TiTaNbMo₆ (#149), (0001) biaxial strain, ε∥ = +1.5%, ε⊥ = 0 by r2SCAN => mean nearest-neighbour distance 2.759 Å, shortest Mo nearest-neighbour distance 2.743 Å, first-shell Mo bond distance (max.) 2.806 Å
MgFePd₆ (#123), -1% (001) biaxial strain by PBEsol => elastic strain energy 1.483 meV per atom, mean biaxial stress (tension positive) -1.717 GPa
Sc2S3 (Fddd), at 0.5 GPa by PBEsol => theoretical Eg (direct) 0.818 eV [measured: Sc2S3 (Fddd): optical gap 2.53 eV (at an unstated temperature, by diffuse reflectance, on a powder)]
CoAl₂ (#225) by EAM (force field) => elastic tensor component C11 133.3 GPa, elastic tensor component C12 86.22 GPa, elastic tensor component C44 0.06 GPa
Pt₇Ni (#225), alternating spin-up and spin-down (001) planes by r2SCAN => total magnetic moment per atom 0.00 μB/atom
V₂CoSn (#71), in the unit cell of V₂CoGa by r2SCAN => density of states within about 0.2 eV of the Fermi energy 0.705 states/eV per atom, average Fermi velocity 3.190 10⁵ m/s
Hf₃Ni (#63) by PBEsol (remark: without LO-TO splitting) => maximum zone-center phonon frequency (no LO-TO splitting) 202 1/cm
In₂PbCl₂Br₂ (#12) by DD-r²SCANH => theoretical band gap 2.86 eV
Bi₂SbGaS₆ (#160) by BEEF-vdW => hole effective mass (harmonic mean over directions) 1.171 m0
Ba₃Ag₂Sb₄ (#12) by optPBE-vdW (remark: doubtful: it includes the strain energy of another functional's geometry) => ΔEf -0.75 eV/atom
C₂I₄O₂Pt₂ (#15), -2.25% (001) biaxial strain by r2SCAN (remark: doubtful) => electron effective mass 2.30 m0
Ni₃AgSn₂Sb (#8) by SevenNet-l3i5 (machine-learned potential) (remark: without LO-TO splitting) => maximum zone-center phonon frequency (no LO-TO splitting) 232 1/cm
CoPt₂Al₅ (#139) by MACE-MPA-0 (machine-learned potential) => ΔEf -0.55 eV/atom
YLu5Ru4Ni2 (I4/mmm) by PBEsol => density of states within about 0.4 eV of the Fermi energy 0.550 states/eV per atom
Ti6Co5Cu (Immm) by EAM (force field) => bulk elastic modulus 126 GPa
CsSrH₃ (#221), +2% [001] uniaxial strain, lateral dimensions fixed by r2SCAN => lowest zone-center optical phonon frequency (negative if imaginary) 64.37 1/cm